Computed values

B1 sodium bromide | MS2 | c<sub>33</sub>: 48.1 GPa | c<sub>44</sub>: 11.2 GPa | c<sub>66</sub>: 11.2 GPa [expt.: C44 = 9.7 GPa (rock-salt, single crystal, 293 K)]
chalcopyrite CdSnP2 in I-42d | MS2 | volume per atom: 26 Å³/atom
caesium tetrachlorocuprate (Cs<sub>2</sub>CuCl<sub>4</sub>) in Pnma | r2SCAN+U+rVV10 | magnetic moment: 0.1 μB/atom [expt.: Cs2CuCl4 (I4/mmm): saturation moment per atom = 0.1457 μB (along c, 2 K, magnetometry)]
perovskite caesium calcium chloride, structure relaxed with r2SCAN+rVV10 | r2SCAN+rVV10 with independent particles and HSE06's gap, where absorption reaches 1 per μm (remark: by direct transitions alone, 0.23 eV above the indirect gap) | calculated E<sub>g</sub>^opt: 7.08 eV
olivine lithium ferrophosphate | DFT (r2SCAN) | length of lattice vector b: 5.988 angstrom | c-axis length: 4.676 angstrom [expt.: a = 10.343, b = 6.018, c = 4.701 Å (olivine (triphylite), 300 K, Pnma setting, powder XRD, on the paper's own axes)]
chalcopyrite silver gallium ditelluride | r2SCANh | lattice parameter a: 6.361 angstrom | c-axis length: 12.084 angstrom [expt.: a = 6.301, c = 11.96 Å (chalcopyrite, 298 K)]
barringerite (diiron phosphide) | vdW-DF3-opt2 | c<sub>33</sub>: 367 GPa | c<sub>44</sub>: 135 GPa | c<sub>66</sub>: 92.8 GPa
osmium sesquisilicide (Os<sub>2</sub>Si<sub>3</sub>) in Pbcn | hybrid DFT (HSE06) | E<sub>f</sub>: -0.6 eV atom⁻¹ [expt.: formation enthalpy = -49.5 kcal/mol (298 K)]
NiCr2O4 in Fd-3m | DFT (LDA) | isotropic shear modulus: 43.9 GPa | orientation-averaged Young's modulus: 123 GPa | isotropic Poisson's ratio: 0.406 | c<sub>11</sub>: 264 GPa | c<sub>12</sub>: 195 GPa | c<sub>13</sub>: 195 GPa [expt.: C11 = 252 GPa (spinel), C12 = 140 GPa (spinel)]
tetragonal CsAuI3 perovskite in I4/mmm, on the r2SCAN+rVV10 structure | LC-ωPBE | calculated E<sub>gap</sub>: 4.2 eV [expt.: band gap = 1.31 eV]
CsCuS6 in P-1 | HSE06+D3 | E<sub>f</sub>: -0.4 eV atom⁻¹
K<sub>4</sub>GeP<sub>4</sub>S<sub>12</sub> in C2/c | r2SCAN+D4 | E<sub>f</sub>: -0.8 eV atom⁻¹
monoammonium arsenate (NH<sub>6</sub>AsO<sub>4</sub>) in I-42d | rev-vdW-DF2 | E<sub>f</sub>: -0.9 eV atom⁻¹ [expt.: formation enthalpy = -251.47 kcal/mol (298 K)]
antifluorite Mg2Ge in Fm-3m | r2SCANh | volume per atom: 21 Å³/atom
zinc blende gallium mononitride | PBE0 (remark: without LO-TO splitting) | highest phonon wavenumber at q = 0 (without LO–TO splitting): 551 cm-1 [expt.: highest zone-centre phonon = 552 cm⁻¹]
γ-TiAl in P4/mmm | B3LYP | spin contribution to the Ti magnetic moment: 0.98 μB
zinc-blende AlAs in F-43m | LAK | c<sub>33</sub>: 117 GPa | c<sub>44</sub>: 60.6 GPa | c<sub>66</sub>: 60.6 GPa [expt.: C44 = 57.2 GPa (zinc blende, 300 K)]
pyrite-type MnSe2 in Pa-3 | BEEF-vdW (remark: in its own antiferromagnetic order) | magnetic moment: 0.0 μB/atom [expt.: MnSe2 (P-3m1): saturation moment per atom = 1.3 μB (monolayer, film, approximate, MBE-grown on GaSe-seeded GaAs)]
Pb<sub>2</sub>V<sub>3</sub>O<sub>18</sub>Se<sub>5</sub> in Pnma | revPBE (remark: it relaxed far from the starting structure) | spin contribution to the V magnetic moment: 0.67 μB
iridium(IV) selenide (IrSe<sub>2</sub>) in Pnma | r2SCAN+D3 | volume per atom: 20 Å³/atom [expt.: volume = 19.35 Å³/atom (diffraction)]
cubic perovskite barium titanium oxide | AM05 | c<sub>33</sub>: 308 GPa | c<sub>44</sub>: 125 GPa | c<sub>66</sub>: 125 GPa [expt.: C44 = 119 GPa (cubic)]
D024 Pd<sub>3</sub>Hf in P6<sub>3</sub>/mmc | BEEF-vdW | volume per atom: 16 Å³/atom [expt.: volume = 15.57 Å³/atom (diffraction)]
cubic Laves phase Co<sub>2</sub>Hf | revPBE | lattice parameter a: 6.931 angstrom [expt.: a = 6.896 Å (C15, 298 K)]
Cs<sub>2</sub>W<sub>3</sub>O<sub>12</sub>Te in P6<sub>3</sub> | vdW-DF-cx | E<sub>f</sub>: -2.1 eV atom⁻¹